Cu2 Nb1 Ti1 (P-6m2, No. 187) / PBEsol / softest optical mode frequency at q = 0 (negative if unstable) 75.08 cm⁻¹
Hg1 K4 P2 (R-3m, No. 166) / PET-OMAD-S (machine-learned potential) (remark: without LO-TO splitting) / maximum zone-center phonon frequency (no LO-TO splitting) 327 cm⁻¹; vs measured: highest zone-centre phonon = 341 cm⁻¹ (powder, far-infrared absorption)
O2 Sn1 (P-3m1, No. 164) / PBE+D3(BJ) / directionally averaged hole effective mass (harmonic mean) 2.250 m_0 / G_VRH 35.18 GPa / E_Hill 88.76 GPa / elastic constant C11 285.7 GPa / elastic constant C12 85.14 GPa / elastic constant C13 13.99 GPa; vs measured: O2 Sn1 (P42/mnm): Young's modulus = 233 GPa; O2 Sn1 (rutile, P42/mnm): shear modulus = 101.8 GPa
Ca3NSb (Pm-3m), -0.8% uniaxial strain along [001] / RPBE / CBM effective mass 0.18 m_0
B2 AuZn, at 20 GPa / PBEsol / electronic density of states near the Fermi level (within about 0.2 eV) 0.223 states/eV per atom / Fermi-surface average of vF 14.76 10⁵ m/s / Drude plasma energy ħω_p averaged over directions 9.877 eV / orientation-averaged ρλ product 7.684 10⁻¹⁶ Ω m²
half-Heusler LiZnAs (F-43m, No. 216), -2% biaxial strain in the (001) plane / PBEsol (remark: without LO-TO splitting) / maximum zone-center phonon frequency (no LO-TO splitting) 352 cm⁻¹
zincblende ZnS, +2.25% shear strain between [001] and [110] / PBEsol / G_VRH 34.53 GPa / E_Hill 90.53 GPa / E_strained − E_unstrained 1.471 meV per atom / shear stress 1.088 GPa / Poisson's ratio (Hill) 0.311; vs measured: unstrained ZnS (F-43m): shear modulus = 30.9 GPa (isotropic average of measured elastic constants), Young's modulus = 74.5 GPa (Cleartran), Poisson's ratio = 0.32 (295 K, Voigt-Reuss-Hill average of measured elastic constants)
In3 La1 (Pm-3m, No. 221), +4.5% uniaxial strain along [110] / PBE+D3(BJ) / calculated VBM–CBM gap 0.00 eV; vs measured: unstrained In3 La1 (Pm-3m): band gap = 0 eV (a metal, no gap)
Al1 As1 In2 P2 (I-4m2, No. 119) / vdW-DF-C09 / CBM effective mass 0.08 m_0
Al1 Ru1 Ti2 (P4/mmm, No. 123) / r2SCAN / electronic density of states near the Fermi level (within about 0.2 eV) 0.871 states/eV per atom / Fermi-surface average of vF 2.403 10⁵ m/s / G_VRH 61.94 GPa / E_Hill 164.9 GPa / elastic constant C11 242.5 GPa / elastic constant C12 116.6 GPa
Al2 As3 B1 (I-4m2, No. 119) / PBEsol / volume per atom 19.7 Å3/atom
rock-salt TiC (Fm-3m), +1.6% biaxial strain in the (001) plane, other dimensions held / optB88-vdW / electronic density of states near the Fermi level (within about 0.2 eV) 0.149 states/eV per atom / Drude plasma energy ħω_p averaged over directions 3.473 eV / unscreened plasma energy in the basal plane 3.499 eV / unscreened plasma frequency along c 3.420 eV / orientation-averaged ρλ product 25.00 10⁻¹⁶ Ω m² / (ρλ)_ab 24.69 10⁻¹⁶ Ω m²
CuAu-type InGaP2, -2% biaxial strain in the (001) plane / PBEsol / calculated Eg^dir 0.961 eV; vs measured: unstrained Ga0.5In0.5P (alloy, F-43m): band gap = 1.9 eV (298 K, direct, disordered, lattice-matched to GaAs, spectroscopic ellipsometry)
BeNi (Pm-3m) / PBE (remark: doubtful: the average over energy may be far from the value at the Fermi level itself, and can even change the other way) / electronic density of states near the Fermi level (within about 0.4 eV) 0.396 states/eV per atom
Pt7Cu (Fm-3m) / PBEsol / intrinsic resistivity at 300 K 8.4 μΩ-cm
Mo1 Nb1 (P2_1/m, No. 11) / r2SCAN (remark: without LO-TO splitting) / maximum zone-center phonon frequency (no LO-TO splitting) 246 cm⁻¹
C1 Hf1 N1 W1 (P3m1, No. 156), on the lattice of NbWCN / r2SCAN / electronic density of states near the Fermi level (within about 0.2 eV) 0.344 states/eV per atom / Fermi-surface average of vF 3.789 10⁵ m/s / Drude plasma energy ħω_p averaged over directions 3.721 eV / unscreened plasma energy in the basal plane 4.479 eV / orientation-averaged ρλ product 15.47 10⁻¹⁶ Ω m² / (ρλ)_ab 10.74 10⁻¹⁶ Ω m²
NbSiAs (P4/nmm), at 2 GPa / PBE / volume per atom 16.1 Å3/atom; vs measured: NbSiAs (P4/nmm) at ambient pressure: volume = 16.04 Å³/atom (diffraction)
WMoN2 (Pmm2) / PET-OMat-S (machine-learned potential) (remark: without LO-TO splitting) / maximum zone-center phonon frequency (no LO-TO splitting) 587 cm⁻¹
TaCoNiAl (P4mm) / SevenNet-0 (machine-learned potential) / softest optical mode frequency at q = 0 (negative if unstable) 107.0 cm⁻¹
P1 Y1 (Fm-3m, No. 225) / PBE / electronic density of states near the Fermi level (within about 0.2 eV) 0.105 states/eV per atom
CuZn2O3 (I4/mmm) / PBEsol / spin polarization around the Fermi energy -14.83 %
Rh (Fm-3m), at 5 GPa / PET-OMAD-S (machine-learned potential) / polycrystalline longitudinal sound velocity 6.617 km/s / shear sound speed (polycrystalline) 3.845 km/s / Debye characteristic temperature from elastic data 537.0 K; vs measured: Rh (Fm-3m) at ambient pressure: transverse speed of sound = 3470 m/s, Debye temperature = 512 K (compiled low-temperature limit); Rh (fcc, Fm-3m) at ambient pressure: longitudinal speed of sound = 6190 m/s (293 K)
body-centered cubic K, at 2 GPa / PBEsol / elastic constant C44 4.68 GPa / Poisson's ratio (Hill) 0.394; vs measured: K (Im-3m) at ambient pressure: C44 = 1.88 GPa (single crystal, 298 K, adiabatic); K (bcc, Im-3m) at ambient pressure: Poisson's ratio = 0.35 (polycrystal, derived from measured elastic moduli)